{"compound": "Ga2TeSe", "space_group": "P3m1", "method": "PET-OMat-S+D3(BJ) (machine-learned potential)", "bulk modulus [GPa]": 29}
{"compound": "In3AsP2", "space_group": "Cc", "method": "DFT (PBEsol)", "remark": "doubtful: the gap is so narrow that the bands may be inverted", "hole mass (harmonic mean over directions) [m_e]": 0.055}
{"compound": "Ta2O5 (010) surface", "space_group": "Pmmn", "system": "13.0 Å thick", "experimental value": "bulk Ta2O5 (Amm2): band gap 4.0 eV (powder, diffuse reflectance)", "method": "DFT (PBE)", "computed smallest direct gap [eV]": 2.061}
{"compound": "Zr5C2N3", "space_group": "R-3m", "method": "DFT (PBE)", "density of states within about 0.4 eV of the Fermi level [states/eV per atom]": 0.273}
{"compound": "In2AlAs3", "space_group": "I-4m2", "system": "(100) surface, 6.3 Å film", "method": "SevenNet-l3i5 (machine-learned potential)", "surface energy [J/m2]": 0.5}
{"compound": "Ta2NbN3", "space_group": "P-62c", "method": "DFT (PBE)", "elastic constant C33 [GPa]": 643.0, "elastic constant C44 [GPa]": 180.7, "Poisson's ratio (Hill average)": 0.251, "longitudinal speed of sound in a polycrystal [km/s]": 6.712, "transverse speed of sound in a polycrystal [km/s]": 3.872, "elastic Debye temperature [K]": 566.5}
{"compound": "TaW2Ge2Si4 (010) surface", "space_group": "Cm", "system": "6.9 Å thick", "method": "DFT (PBEsol)", "surface energy [J/m2]": 2.3}
{"compound": "PtRu3Ni2Si3", "space_group": "Amm2", "method": "DFT (PBE)", "density of states within about 0.4 eV of the Fermi level [states/eV per atom]": 0.669}
{"compound": "CrNb3S6", "space_group": "P6322", "system": "neutral Cr vacancy, 40-atom cell, from the pure elements", "method": "SevenNet-0 (machine-learned potential)", "formation energy [eV]": 1.7}
{"compound": "SnPt3S4Se4", "space_group": "P2/m", "method": "PBE0", "computed widest gap near the Fermi level [eV]": 1.276, "computed gap between filled and empty levels [eV]": 1.276}
{"compound": "Pb2ZrTiO6", "space_group": "I4mm", "system": "Ga_Pb, on 1 of 6 sublattice sites", "method": "DFT (PBE)", "computed gap between filled and empty levels [eV]": 0.000}
{"compound": "Ga3Al2InN6", "space_group": "P31m", "method": "PBE+D3(BJ)", "energy of mixing from GaAlN2 and GaInN2 in the P3m1 structure [meV/atom]": -23.22}